Within hybrid DFT (HSE06), ZrTiV3Co (R3m) is found to have a cell volume per atom of 14.7 Å^3/atom.

CdHg3MgSe5 (Imm2) was studied in hybrid DFT (HSE06), where its cell volume per atom equals 28.7 Å^3/atom.

MgCrBr6 (R-3) was studied in DFT-PBEsol, where its cell volume per atom equals 24.8 Å^3/atom.

Mg2Ni2Si3 (C2/m) (under an applied pressure of 2 GPa) was studied in MACE-MPA-0 (machine-learned potential), where its cell volume per atom equals 13.9 Å^3/atom.

Within MACE-MPA-0+D3(BJ) (machine-learned potential), KLaZrSnO6 (P-42c) is found to have a cell volume per atom of 13.7 Å^3/atom.

Within DFT-PBEsol, Sc6In2BN (P4/mmm) is found to have a cell volume per atom of 18.5 Å^3/atom.

Within DFT (r2SCAN), Zr5Se3S (Cm) is found to have a cell volume per atom of 21.8 Å^3/atom.

Within HSE12s+SOC, Sr2Ag2PSb (P-6m2) (biaxially strained by +1.5% in the (10-10) plane) is found to have a cell volume per atom of 26.8 Å^3/atom.

In the lab, Mn3B4 (Immm) shows a volume of 8.24 Å³/atom (diffraction). Within DFT-PBEsol, Mn3B4 (Immm) is found to have a cell volume per atom of 7.7 Å^3/atom.

Within DFT (r2SCAN), SrCu2SiTe4 (I222) is found to have a cell volume per atom of 29.7 Å^3/atom.

Within DFT (r2SCAN), In2Al4As3P3 (P3m1) (biaxially strained by -1.5% in the (0001) plane) is found to have a cell volume per atom of 22.8 Å^3/atom.

Within DFT-PBEsol, La6HfNbBi10 (P-31m) is found to have a cell volume per atom of 28.9 Å^3/atom.